First-principles data

ZrHf$_3$C$_4$ (space group Cmmm), +1.5% uniaxial strain along [100] by GGA-PBEsol -> atomic volume 12 Å^3/atom
VZrSr$_2$O$_6$ (space group P4/mmm) by PET-OMat-S (machine-learned potential) -> atomic volume 13 Å^3/atom
ZnTe (space group F-43m) by GGA-PBE -> atomic volume 29 Å^3/atom [experiment: volume = 28.22 Å³/atom (diffraction)]
ScBiFe2O6 (space group R3), spins alternating (0001) planes by GGA-PBEsol -> atomic volume 11 Å^3/atom